Computed values

monoclinic CrZr24W7N48 (Cm); DFT-r2SCAN; computed band gap: 1.80 eV
orthorhombic Ru3Al2Ge (Cmmm); DFT-r2SCAN; computed band gap: 0.00 eV
triclinic RbScHBP2O9 (P-1); DFT-HSE06; computed band gap: 7.07 eV
NaCl-type CsF; DFT-r2SCAN; computed band gap: 6.14 eV; vs observed: band gap 10.0 eV
triclinic Lu17PtAl6O36 (P1); DFT-HSE06; computed band gap: 2.58 eV
orthorhombic Ca2CdP2 (Cmc2_1); DFT-HSE06; computed band gap: 2.02 eV; vs observed: optical gap 1.98 eV (at an unstated temperature, by optical measurements)
monoclinic Sb2AsS2 (C2/m); QSGW; computed band gap: 0.76 eV
monoclinic La16Mo7O44(SeO4) (Cm); DFT-HSE06; computed band gap: 4.97 eV